Simulation summary

When AlV₃ [No. 223] is calculated with the RPA on the volume (on r²SCAN's orbitals), the RPA equilibrium volume is 13.41 Å^3/atom. When Ti3La2Na2O10 (I4/mmm) is measured, the volume is 12.36 Å³/atom (diffraction). We ran the RPA on the volume (on PBEsol's orbitals) on layered perovskite Ti₃La₂Na₂O₁₀ and found that its RPA equilibrium volume is 12.39 Å^3/atom. We ran the RPA on the volume (on r²SCAN's orbitals) on MgAlO(PO4) [P21/c] and found that its RPA equilibrium volume is 12.49 Å^3/atom. We ran the RPA on the volume (on r²SCAN's orbitals) on Co₂CaH₆ [No. 51] and found that its RPA equilibrium volume is 7.75 Å^3/atom. We ran the RPA on the volume (on r²SCAN's orbitals) on CeTiGe [I4/mmm] and found that its RPA equilibrium volume is 22.58 Å^3/atom. When SnAg₂TeS₂ [No. 36] is calculated with the RPA on the volume (on r²SCAN's orbitals), the RPA equilibrium volume is 27.05 Å^3/atom. We ran the RPA on the volume (on r²SCAN's orbitals) on Th₂AsON [No. 156] and found that its RPA equilibrium volume is 19.86 Å^3/atom. We ran the RPA on the volume (on PBEsol's orbitals) on Na2CdCl4 [Pbam] and found that its RPA equilibrium volume is 23.15 Å^3/atom. We ran the RPA on the volume (on r²SCAN's orbitals) on Mg4O3(OH)2 [P-3m1] and found that its RPA equilibrium volume is 8.62 Å^3/atom. When TiLi₈O₆ [No. 148] is calculated with the RPA on the volume (on r²SCAN's orbitals), the RPA equilibrium volume is 8.20 Å^3/atom. We ran the RPA on the volume (on r²SCAN's orbitals) on SnMgF₆ [No. 148] and found that its RPA equilibrium volume is 13.23 Å^3/atom. When NbTiAlO₆ [No. 7] is calculated with the RPA on the volume (on r²SCAN's orbitals), the RPA equilibrium volume is 10.40 Å^3/atom. We ran the RPA on the volume (on r²SCAN's orbitals) on Th₂Si₃ [No. 44] and found that its RPA equilibrium volume is 23.01 Å^3/atom. When BeTe [F-43m] is calculated with the RPA on the volume (on r²SCAN's orbitals), the RPA equilibrium volume is 22.29 Å^3/atom. We ran the RPA on the volume (on r²SCAN's orbitals) on Zr2NbH6 [Immm] and found that its RPA equilibrium volume is 8.60 Å^3/atom. Measurements on Na2TeO4 (Pbcn) find a volume of 13.22 Å³/atom (diffraction). We ran the RPA on the volume (on PBEsol's orbitals) on Na₂TeO₄ [No. 60] and found that its RPA equilibrium volume is 13.05 Å^3/atom. Experiment gives ThP (Fm-3m) a volume of 24.80 Å³/atom (diffraction). When rock-salt ThP is calculated with the RPA on the volume (on r²SCAN's orbitals), the RPA equilibrium volume is 24.69 Å^3/atom. As measured, BaMg2Sb2 (P-3m1) has a volume of 31.92 Å³/atom (diffraction). When BaMg2Sb2 [P-3m1] is calculated with the RPA on the volume (on r²SCAN's orbitals), the RPA equilibrium volume is 31.72 Å^3/atom. We ran the RPA on the volume (on r²SCAN's orbitals) on InAsTe₃ [No. 11] and found that its RPA equilibrium volume is 30.13 Å^3/atom. We ran the RPA on the volume (on r²SCAN's orbitals) on Li3SrCuN2 [Imma] and found that its RPA equilibrium volume is 13.84 Å^3/atom. When RuTh₂Si₃ [No. 44] is calculated with the RPA on the volume (on r²SCAN's orbitals), the RPA equilibrium volume is 20.39 Å^3/atom. When Ga₂Ag₄Ca [No. 136] is calculated with the RPA on the volume (on r²SCAN's orbitals), the RPA equilibrium volume is 19.21 Å^3/atom. We ran the RPA on the volume (on r²SCAN's orbitals) on Ni₇B₃ [No. 186] and found that its RPA equilibrium volume is 9.17 Å^3/atom. We ran the RPA on the volume (on r²SCAN's orbitals) on NbFeB3 [Cmcm] and found that its RPA equilibrium volume is 8.81 Å^3/atom. When NbFeB2 [Pnma] is calculated with the RPA on the volume (on r²SCAN's orbitals), the RPA equilibrium volume is 9.83 Å^3/atom. We ran the RPA on the volume (on r²SCAN's orbitals) on MgBaO₂ [No. 152] and found that its RPA equilibrium volume is 16.97 Å^3/atom. When MgIn2S4 (Fd-3m) is measured, the volume is 21.80 Å³/atom (diffraction). When MgIn2S4 [Fd-3m] is calculated with the RPA on the volume (on r²SCAN's orbitals), the RPA equilibrium volume is 22.10 Å^3/atom. When ThP₂ [No. 62] is calculated with the RPA on the volume (on r²SCAN's orbitals), the RPA equilibrium volume is 21.58 Å^3/atom. Experimentally, BiSbO4 (C2/c) has a volume of 12.86 Å³/atom (293 K, diffraction). We ran the RPA on the volume (on r²SCAN's orbitals) on kyawthuite (BiSbO4) [C2/c] and found that its RPA equilibrium volume is 12.97 Å^3/atom. When Ti2Mn4Al3 [P-3m1] is calculated with the RPA on the volume (on r²SCAN's orbitals), the RPA equilibrium volume is 13.98 Å^3/atom. When In₂Cu₁₇ [No. 166] is calculated with the RPA on the volume (on r²SCAN's orbitals), the RPA equilibrium volume is 13.25 Å^3/atom. In experiments on NiBaO3 (P63/mmc), the volume is 13.20 Å³/atom (diffraction). When 2H-NiBaO₃ is calculated with the RPA on the volume (on r²SCAN's orbitals), the RPA equilibrium volume is 13.21 Å^3/atom.